First-principles data

Crystal; Symmetry; Case; Theory; Volume [Å³/atom]; experimental value
AuI2K3; No. 139; -; PET-MAD-S 1.6 (machine-learned potential); 42.0; -
CuInMgTi; No. 99; -; HSE; 17.7; -
As3Ga7NP3; No. 160; -; GGA-PBEsol; 19.9; -
AsSbSnZn; No. 160; -; r²SCAN; 28.3; -
magnesium gallium selenide; No. 121; -; r²SCAN; 25.3; -
N2TaTi; No. 157; -; GGA-PBEsol; 10.8; -
ordered Sn0.8Ge0.2Se; No. 79; -; SevenNet-l3i5 (machine-learned potential); 27.2; -
Pd4InGaAl4; C2/m; -; HISS; 16.6; -
As2STe2; No. 166; at 2 GPa; r2SCAN+D3(BJ); 24.2; -
In2La5N2Sc; No. 139; -; HSE; 25.4; -
HfSe3TeZr; No. 156; +2% biaxial strain in the (0001) plane; rVV10; 28.0; -
C2HgN2; No. 122; at 0.5 GPa; HSE06+D3(BJ); 19.4; C2HgN2 (I-42d) at ambient pressure: volume 20.64 Å³/atom (diffraction)
AgCuPt; No. 156; -; EAM (force field); 14.4; -
CsF6HgK; No. 156; -; HSE; 19.3; -
LuO4W; No. 13; +0.8% biaxial strain in the (010) plane; MACE-MPA-0 (machine-learned potential); 12.2; -
CaCdS4Zn2; No. 38; -; r²SCAN; 23.5; -